First-principles data

revTPSS run on KLaS2 (R-3m), -1.5% uniaxial strain along [1-100] finished: atomic volume = 29.0 Å3/atom [lab value: unstrained KLaS2 (R-3m): volume 28.79 Å³/atom (300 K, diffraction)]
PBEsol run on YAgSe2 (C2/m), (010) in-plane biaxial strain of +0.5% finished: wavenumber of the lowest-lying optical phonon at the Brillouin zone centre (negative if imaginary) = 53.03 cm-1, one-third of the trace of the high-frequency dielectric tensor = 8.616, directionally averaged long-wavelength refractive index = 2.935